When TiCoAgCu [P4mm] (at 8 GPa) is calculated with GGA-PBEsol, the atomic volume is 12.9 A^3/atom.
We ran SevenNet-l3i5 (machine-learned potential) on HfTiRuPtSb2 [No. 9] and found that its atomic volume is 20.6 A^3/atom.
When GeP2 [No. 205] is calculated with r²SCAN, the atomic volume is 17.7 A^3/atom.
Experimentally, unstrained Ba2V3O9 (P21) has a volume of 14.70 Å³/atom (diffraction). We ran HSE06 on Ba2V3O9 [P21] (-0.5% biaxial strain in the (001) plane) and found that its atomic volume is 15.0 A^3/atom.
We ran PET-MAD-S 1.6+D3(BJ) (machine-learned potential) on InGa2P3 [No. 156] and found that its atomic volume is 21.7 A^3/atom.
When TiNbSnC [No. 187] is calculated with r²SCAN, the atomic volume is 15.3 A^3/atom.
When In6As5Sb [No. 25] is calculated with GGA-PBEsol, the atomic volume is 29.2 A^3/atom.
We ran r²SCAN on RbPbSbCl6 [No. 149] (at 0.5 gigapascals) and found that its atomic volume is 34.2 A^3/atom.
We ran GFN1-xTB (tight binding) on AgCu8 [No. 139] ((001) biaxial strain, ε = +2.4%) and found that its atomic volume is 14.7 A^3/atom.
When MgTiRhGa [No. 216] is calculated with LDA, the atomic volume is 14.4 A^3/atom.
When VGa [Cmcm] is calculated with r²SCAN+SOC, the atomic volume is 13.9 A^3/atom.
When Ta2S5 [C2/c] is calculated with r²SCAN, the atomic volume is 21.9 A^3/atom.